When CaWO4 (I41/a) is calculated with LAK, the lattice constant a is 5.264 Å and the lattice constant c is 11.429 Å. In the lab, it shows a = 5.25, c = 11.39 Å (scheelite).
We ran hybrid DFT (HSE06) on langasite-type TaGa3Sr3Si2O14 and found that its lattice constant a is 8.327 Å and its lattice constant c is 5.079 Å. Experiment gives it a = 8.293, c = 5.077 Å (single crystal, single-crystal X-ray diffraction).
When NaCl-type SrS is calculated with vdW-DF-cx, the lattice constant a is 5.985 Å. As measured, it has a = 6.02 Å (cubic).
When K4Si23 clathrate is calculated with revTPSS, the lattice constant a is 10.261 Å. Experiment gives it a = 10.3 Å (single crystal).
When Mn2BaSb2 (I4/mmm) is calculated with vdW-DF-cx, the lattice constant a is 4.314 Å and the lattice constant c is 13.813 Å. In experiments on Mn2BaSb2 (I4/mmm), a = 4.397, c = 14.33 Å (tetragonal ThCr2Si2-type, single crystal, 300 K, single-crystal XRD).
We ran vdW-DF2 on L10 IrNb and found that its lattice constant a is 2.944 Å and its lattice constant c is 3.979 Å. As measured, it has a = 2.848, c = 3.863 Å (diffraction).
We ran rVV10 on rock-salt AgF and found that its lattice constant a is 4.979 Å. In the lab, it shows a = 4.936 Å (NaCl structure).
When hexagonal ReB2 is calculated with HSE06+D3, the lattice constant a is 2.862 Å and the lattice constant c is 7.404 Å. As measured, ReB2 (P63/mmc) has a = 2.9, c = 7.478 Å (hexagonal, powder).